How well do first-principles methods describe scheelite-type KRuO4?

Volume
- measured: 17.03 Å³/atom (diffraction)
- calculated, r²SCAN: 16.78 Å³/atom
- calculated, SevenNet-0 (machine-learned potential): 18.14 Å³/atom
- calculated, MACE-MPA-0 (machine-learned potential): 19.18 Å³/atom
- calculated, r2SCAN+rVV10: 16.19 Å³/atom
- calculated, AM05: 17.62 Å³/atom
- calculated, PBEsol: 16.6 Å³/atom
- calculated, PBE: 17.94 Å³/atom
- calculated, PET-OMat-S (machine-learned potential): 18.06 Å³/atom
- calculated, HSE06: 17.68 Å³/atom

Density
- measured: 3.32 g/cm³
- calculated, r2SCAN+rVV10: 3.49 g/cm³
- calculated, r²SCAN: 3.37 g/cm³
- calculated, HSE06: 3.2 g/cm³
- calculated, PBE: 3.12 g/cm³
- calculated, PBEsol: 3.404 g/cm³

Lattice constant c
- measured: 12.991 Å (diffraction)
- calculated, PBEsol: 12.58 Å
- calculated, PBE: 13.06 Å
- calculated, r²SCAN: 12.65 Å